Computed values

## alpha-quartz GeO2 in P3221, (0001) surface, 9.4 Å film
LDA results
ionization energy: 8.4 eV

## Hf3SeS5, 2D form
r2SCAN results
remark: doubtful: it includes the strain energy of another functional's geometry
E_f: -1.8 eV/atom

## tetragonal YSc2InN4 in P4/mmm, carbon dopant on a nitrogen site (next to 2 In and 4 Sc), on 1 of 16 sublattice sites
SevenNet-l3i5 (machine-learned potential) results
substitution energy: 2.6 eV

## rhombohedral Si4GeSn3 in R3m, neutral vacant silicon site (site 3 of 4), 32 atoms per supercell, pure elements as reference
PET-OMat-S (machine-learned potential) results
energy of formation: 1.3 eV

## tetragonal SrSnP in P4/nmm, antimony dopant on a tin site, dopant: Sb, 25%
PBEsol results
remark: doubtful
density of electronic states g(E) within roughly 0.4 eV on either side of the Fermi level: 0.271 states/eV per atom

## body-centered cubic molybdenum, (110) surface plane, 19.9-Å-thick slab
r2SCAN results
γ_surf: 3.0 J/m2
expt.: Mo (bcc, Im-3m): mean surface energy 2.2 J/m²

## cubic CuRh3 in Pm-3m
PBE results
maximum zone-centre phonon frequency ω_max of the modelled cell: 217.9 cm^-1
enthalpy of mixing ΔH_mix with respect to pure Fm-3m rhodium and Fm-3m copper: 101.7 meV atom⁻¹

## orthorhombic K2NaLiAu4S4 in Imm2
HSE06 results
computed VBM–CBM gap: 3.2 eV

## trigonal RuCoNi in P3m1, (11-20) surface plane, 3.8-Å-thick slab
PBEsol results
γ_surf: 2.8 J/m2

## tetragonal LiSrAlIn2P4 in P-42m
PBE results
remark: doubtful
hole conductivity effective mass (directional harmonic mean): 0.957 m_0

## tetragonal RbFe2As2 in I4/mmm, (101) surface plane, 10.7-Å-thick slab
PBEsol results
remark: doubtful
mean nearest-neighbour (NN) spacing: 2.510 Å
geometric slab thickness excluding atomic radii: 9.903 Å
shortest interatomic distance: 2.261 Å

## orthorhombic Ga3AsP2 in Cmc21
PBEsol results
lattice parameter a: 11.64 Å
cell length b: 6.724 Å
unit cell dimension c: 6.398 Å
calculated density: 4.589 g/cm^3
mean nearest-neighbour (NN) spacing: 2.367 Å
average distance between Ga and its 4 nearest neighbours: 2.385 Å

## trigonal SnSi2 in P3m1, aluminum dopant on a silicon site (site 6 of 8), on 1 of 32 sublattice sites
PET-OMat-S (machine-learned potential) results
substitution energy: 0.0 eV

## tetragonal ScIn2AlN4 in P-42m, silicon dopant on an aluminum site, on 1 of 4 sublattice sites
PBE results
lattice parameter a: 4.871 Å
unit cell dimension c: 4.761 Å
mean distance between the dopant and its 4 nearest neighbours: 1.799 Å
relative change in mean atomic volume: -0.286 %

## rhombohedral Zn2PI in R3m, 2D form, 2 layers thick
PBE+D3(BJ) results
computed E_g (direct): 1.036 eV

## BiSb3Se2Te4, sheet
PBE results
ionization energy: 5.0 eV

## rhombohedral PdAu in R-3m, (11-20) surface plane, 10.1-Å-thick slab
PBEsol results
work function: 5.1 eV

## hexagonal zirconium(III) chloride (ZrCl3) in P63/mcm, tin dopant on a zirconium site, on 1 of 6 sublattice sites
LDA results
remark: doubtful: it includes the strain energy of another functional's geometry
substitution energy: 2.4 eV

## rhombohedral TiCrC2 in R-3m, (11-20) surface plane, 5.9-Å-thick slab
r2SCAN results
remark: doubtful
density of electronic states g(E) within roughly 0.2 eV on either side of the Fermi level: 0.540 states/eV per atom

## orthorhombic GeS in Pnma, sheet, 1 layer
HSE06 results
ionization energy: 5.5 eV
expt.: GeS (orthorhombic layered, Pnma): ionisation energy 5.74 eV (XPS)

## SnC in R3m
PBE results
lattice parameter a: 3.595 Å
unit cell dimension c: 44.07 Å

## tetragonal GeSi2 in I-4m2
PBE results
computed VBM–CBM gap: 0.5 eV

## Mg3ZnO4 in P4/mmm, (110) surface, 10.6 Å film
PBE results
ionization energy: 4.6 eV

## antifluorite Rh2As, neutral interstitial rhodium, 24 atoms per supercell
r2SCAN results
density of electronic states g(E) within roughly 0.4 eV on either side of the Fermi level: 0.376 states/eV per atom

## omega-phase titanium, neutral interstitial titanium, 36 atoms per supercell, pure elements as reference
r2SCAN results
energy of formation: 4.2 eV

## trigonal In2GaTe2Se in P3m1, (11-20) surface plane, 6.3-Å-thick slab
r2SCAN results
mean nearest-neighbour (NN) spacing: 2.762 Å
geometric slab thickness excluding atomic radii: 4.927 Å
shortest interatomic distance: 2.549 Å

## monoclinic BaSnS2 in P21/c, (010) surface plane, 6.2-Å-thick slab
r2SCAN results
electron affinity: 1.6 eV

## trigonal Ga5AlN6 in P31m, (10-10) surface plane, 9.5-Å-thick slab
HSE06@PBE results
ionization energy: 6.8 eV

## orthorhombic WMo in Cmmm, (100) surface plane, 6.4-Å-thick slab
PBE results
computed VBM–CBM gap: 0.0 eV

## orthorhombic HfZrTi2O8 in C222
r²SCAN+rVV10 results
remark: doubtful: it includes the strain energy of another functional's geometry
E_f: -3.6 eV/atom

## BaCdAsF in P4/nmm, (100) surface, 6.6 Å film
PBEsol results
computed VBM–CBM gap: 0.6 eV

## orthorhombic GeSi5C2 in Pmm2, neutral vacant silicon site (site 5 of 5), 32 atoms per supercell
PBE results
density of electronic states g(E) within roughly 0.4 eV on either side of the Fermi level: 0.177 states/eV per atom